We ran HSE12 on Co5Ir [#189] and found that its theoretical electronic band gap is 0.00 eV.
We ran DFT (PBEsol) on rhodium (+1% biaxial strain in the (110) plane) and found that its density of states within about 0.2 eV of the Fermi energy is 1.335 states/eV per atom, its mean Fermi speed is 5.992 10⁵ m/s, its energy difference ΔE with respect to the unstrained lattice is 5.225 meV atom⁻¹ and its average in-plane stress (tensile positive) is 6.019 GPa.
We ran DFT (r2SCAN) on TcCuF6 [R-3] and found that its heat of formation is -2.03 eV/atom.
We ran r²SCAN+D3(BJ) on C34H22S4 [#12] (at 0.5 GPa) and found that its V/N is 10.3 Å³/atom. Experimentally, C34H22S4 (C2/m) at ambient pressure has a volume of 11.16 Å³/atom (150 K, diffraction).
We ran Hartree-Fock on Ag2KPCl6 [#146] and found that its theoretical electronic band gap is 10.88 eV.
We ran mBEEF on Hf6NiGa2 [P-62m] and found that its V/N is 18.6 Å³/atom.
We ran PET-MAD-S 1.6 (machine-learned potential) on PtV5C2 [#71] and found that its min. optical phonon freq. at Γ (imag. as negative) is 107.3 cm^-1.
When Al3Cr4 [#139] (+0.8% biaxial strain in the (001) plane) is calculated with DFT (PBEsol), the density of states within about 0.2 eV of the Fermi energy is 0.464 states/eV per atom, the spin polarisation in the vicinity of the Fermi level is 8.09 %, the max. atomic spin moment ms is 0.831 μB, the energy difference ΔE with respect to the unstrained lattice is 1.419 meV atom⁻¹ and the average in-plane stress (tensile positive) is 2.395 GPa.
We ran HSE06+D3 on C4S6 [#14] and found that its cell length a is 5.967 angstrom, its lattice parameter b is 6.715 angstrom, its lattice parameter c is 10.75 angstrom, its crystal density is 1.936 g/cm³, its mean nearest-neighbor separation is 1.615 angstrom and its ∠(a, c) of the conventional cell is 106.8 °. Experiment gives it a = 5.805 Å (293 K, X-ray diffraction, on the paper's own axes).
We ran LAK on PbSi2Ge3 [#20] (remark: doubtful: it includes the strain energy of another functional's geometry) and found that its heat of formation is 0.18 eV/atom.
When Cu4Ca3Sr [#156] is calculated with hybrid DFT (HSE06) (remark: doubtful: it includes the strain energy of another functional's geometry), the heat of formation is -0.08 eV/atom.
We ran DFT (PBEsol) on Ga2PdCo2IrMn2 [#115] and found that its heat of formation is -0.29 eV/atom.
When InSeO3H [P-1] is calculated with DFT (PBEsol), the median energy of optical excitations is 6.704 eV.
When Pb3Mg3Se2Te4 [#156] is calculated with DFT (PBEsol), the heat of formation is -0.57 eV/atom.
We ran HSE06+D3 on C16H4I4N4 [P-1] and found that its theoretical lowest direct bandgap is 2.207 eV and its hole effective mass (harmonic mean over directions) is 1.069 mₑ.
When PtSnTiSe6 [#156] (+2% uniaxial strain along [1-100], other dimensions held) is calculated with r²SCAN+D3(BJ), the mean nearest-neighbor separation is 2.595 angstrom, the shortest Ti–X distance (X in the first shell) is 2.588 angstrom and the longest Ti–X distance (X = first-shell neighbor) is 2.617 angstrom.
When AlSrBa2O [#123] is calculated with DFT (PBEsol), the V/N is 29.7 Å³/atom.
When PbPt2S3Se3 [Cm] is calculated with rev-vdW-DF2, the V/N is 22.3 Å³/atom.
We ran DFT (r2SCAN) on hexagonal close-packed titanium and found that its cell length a is 2.936 angstrom, its lattice parameter c is 4.637 angstrom, its crystal density is 4.592 g/cm³ and its mean nearest-neighbor separation is 2.872 angstrom. When it is measured, a = 2.95, c = 4.7 Å (hcp (A3)) and the density is 4.51 g/cm³ (hex).
When NiTi6S2 [#189] is calculated with MS2, the theoretical electronic band gap is 0.00 eV.
We ran vdW-DF-C09 on GaYO3 [#221] and found that its V/N is 11.1 Å³/atom.
We ran SevenNet-0 (machine-learned potential) on Al4GaB3Sb8 [#8] and found that its V/N is 24.8 Å³/atom.
When FeIrScB2 [#119] is calculated with r²SCAN+rVV10, the density of states within about 0.2 eV of the Fermi energy is 0.395 states/eV per atom, the spin polarisation in the vicinity of the Fermi level is -10.45 % and the max. atomic spin moment ms is 2.302 μB.
When Sc4C3 [#220] (+1.5% biaxial strain in the (001) plane) is calculated with PET-OMat-S+D3(BJ) (machine-learned potential), the V/N is 13.2 Å³/atom.
When Ga2SSe2 [#12] is calculated with DFT (r2SCAN), the heat of formation is -0.56 eV/atom.
When Ca6SiGeO2 [#123] is calculated with DFT (LDA), the V/N is 19.5 Å³/atom.
When Cu2BaSe2 [#62] (+3% biaxial strain in the (001) plane, other dimensions held) is calculated with DFT (r2SCAN), the median energy of optical excitations is 4.160 eV, the energy difference ΔE with respect to the unstrained lattice is 15.40 meV atom⁻¹ and the average in-plane stress (tensile positive) is 3.628 GPa.
We ran DFT (LDA) on TlHgAsSe [#160] and found that its V/N is 29.2 Å³/atom.
When CrMoNb2N4 [#187] is calculated with DFT (PBEsol), the V/N is 9.7 Å³/atom.
We ran SG4 on beta-Pt3Nb (at 10 GPa) and found that its V/N is 14.8 Å³/atom. In the lab, Pt3Nb (P21/m) at ambient pressure shows a volume of 15.35 Å³/atom (diffraction).
We ran LDA (VWN) on magnesium tin nitride [#166] and found that its theoretical electronic band gap is 1.95 eV. In experiments on MgSnN2 (alloy, Fm-3m), the band gap is 2.3 eV.
When In4Fe [#229] is calculated with DFT (r2SCAN) (remark: doubtful), the density of states within about 0.2 eV of the Fermi energy is 0.427 states/eV per atom, the isotropic shear modulus μ (Hill approximation) is 40.08 GPa, the Young's modulus E in the Hill approximation is 97.79 GPa, the Poisson's ratio (Voigt–Reuss–Hill average) is 0.220, the longitudinal sound speed in the polycrystalline material is 3.925 km s⁻¹ and the polycrystalline transverse sound velocity is 2.351 km s⁻¹.